Within vdW-DF-cx, tetragonal HfSiTe [P4/nmm] is found to have a cell volume per atom of 22 Å^3/atom. In the lab, it shows a volume of 21.84 Å³/atom (diffraction).
In2O3 [Pnma] was studied in SevenNet-0 (machine-learned potential), where its cell volume per atom equals 13 Å^3/atom. In the lab, In2O3 (R-3c) shows a volume of 12.61 Å³/atom (diffraction).
tetragonal LaAgTi2O6 [P4/mmm] ((001) biaxial strain, ε = +1.2%) was studied in PBE, where its cell volume per atom equals 12 Å^3/atom.
rhombohedral Mg2Zn3S4Se [R3m] was studied in PBEsol, where its formation enthalpy equals -1.0 eV per atom.
tetragonal ZrNbN2 [P4/mmm] (+2% strain applied along the [001] axis) was studied in PBEsol, where its unit-cell edge length a equals 3.146 Å, its length of lattice vector c equals 4.559 Å, its mass per unit volume equals 7.805 g/cm³, its average nearest-neighbor distance equals 2.225 Å, its shortest Zr–neighbor distance in the first coordination shell equals 2.225 Å and its maximum first-shell bond length around zirconium equals 2.280 Å.
rock-salt PbTe [Fm-3m] was studied in PBEsol, where its unit-cell edge length a equals 6.429 Å, its mass per unit volume equals 8.369 g/cm³ and its average nearest-neighbor distance equals 3.214 Å. As measured, it has a = 6.45 Å (single crystal, single-crystal X-ray diffraction) and a density of 8.16 g/cm³ (300 K).
Within PBEsol, an isolated sheet of SbInSe2Te (in the SbGaSe2Te lattice) (remark: doubtful) is found to have an ionization potential (IP) of 4.5 eV.
Ta3MoTe8 [P-6m2] was studied in optB88-vdW, where its cell volume per atom equals 29 Å^3/atom.
Within PBE, orthorhombic PdRuFe4 [Cmme] ((001) plane strained biaxially by +2.4%, remaining dimensions unchanged) (remark: doubtful) is found to have an E_strained − E_unstrained of 18.08 meV per atom.
monoclinic Y3In2Al2GaN8 [Cm] (-1.2% strain applied along the [100] axis) was studied in PET-OMAD-S (machine-learned potential), where its E_strained − E_unstrained equals 1.471 meV per atom and its uniaxial tensile stress (negative in compression) equals -3.352 GPa.
orthorhombic In3AlAs4 [Pmm2] was studied in r2SCAN (remark: doubtful: it includes the strain energy of another functional's geometry), where its formation enthalpy equals -0.4 eV per atom.
Within PBE, cubic Ag2Se [Fm-3m] ((001) biaxial strain, ε = +1.2%) is found to have an E_strained − E_unstrained of 0.058 meV per atom and a mean in-plane stress (negative in compression) of 0.142 GPa.
Within r2SCAN+rVV10, trigonal ZrMoSe3Te [P3m1] ((0001) biaxial strain, ε = -1.6%) is found to have a lattice strain Δd/d0 of the (0001) planes of 0.885 %.
Within PET-OMAD-S (machine-learned potential), trigonal Cd2ZnSeTe2 [P3m1] is found to have a bulk modulus K of 45 GPa.
In2AlAs3 [P3m1] (-1.2% uniaxial strain along [11-20]) was studied in PBE, where its E_strained − E_unstrained equals 0.872 meV per atom and its uniaxial tensile stress (negative in compression) equals -0.888 GPa.
Within revPBE, orthorhombic CaTiAsI [Pmm2] is found to have a magnetization M of 0.5 Bohr magnetons per atom.